DFT results

VRuNb2O8 (Immm), -2% biaxial strain in the (001) plane
functional: MACE-MPA-0 (machine-learned potential)
E(ε) − E(0): 14.52 meV/atom
average in-plane stress (tensile positive): -10.45 GPa

lithium niobite (LiNbO2), +1% equibiaxial strain in (11-20), other strain components zero
functional: DFT (PBEsol)
E(ε) − E(0): 1.865 meV/atom
average in-plane stress (tensile positive): 3.749 GPa

CdS (cadmium sulfide) (No. 194)
functional: HSE06 hybrid DFT
computed band gap Eg: 1.79 eV
measured: CdS (P63mc): band gap 2.42 eV (bulk)

InSe (indium monoselenide), 2D sheet
functional: HSE06@PBE
computed band gap Eg: 2.40 eV

Ba3Ti2O7 (No. 42), +2% equibiaxial strain in (001), other strain components zero
functional: rigid-ion Morse (force field)
remark: doubtful
E(ε) − E(0): 10.15 meV/atom
average in-plane stress (tensile positive): 5.392 GPa

Ta3NbRu4 (No. 139), pressurized to 16 GPa
functional: DFT (PBE)
volume change: -5.666 %

Ba2ZnBi2 (No. 72), under biaxial strain of -3% in the (010) plane
functional: PBEsol+D3(BJ)
E(ε) − E(0): 20.22 meV/atom
average in-plane stress (tensile positive): -3.291 GPa

MgScGaO4 (R3m), +4.5% uniaxial strain along [0001], other dimensions held
functional: DFT (PBE)
mean nearest-neighbor separation: 2.021 Å
shortest Mg–neighbor distance in the first coordination shell: 2.007 Å
maximum first-shell bond length around magnesium: 2.073 Å

tetragonal WSi2 (I4/mmm)
functional: PET-MAD-S 1.6 (machine-learned potential)
volume: 13.3 Å³/atom
measured: volume 13.48 Å³/atom (diffraction)

Pb2ZrTiO6 (PZT 50/50) (No. 25), under biaxial strain of +2.4% in the (010) plane
functional: AM05+U
effective mass of electrons: 0.33 mₑ

Cd3Al (P-6m2)
functional: revPBE
remark: doubtful
near-Fermi-level density of states (DOS, window half-width ≈ 0.2 eV): 0.348 states/eV per atom
avg. Fermi velocity vF: 8.913 10⁵ m/s

K2Li8TaNbO10 (No. 1)
functional: optB88-vdW
remark: doubtful
effective mass of electrons: 6.67 mₑ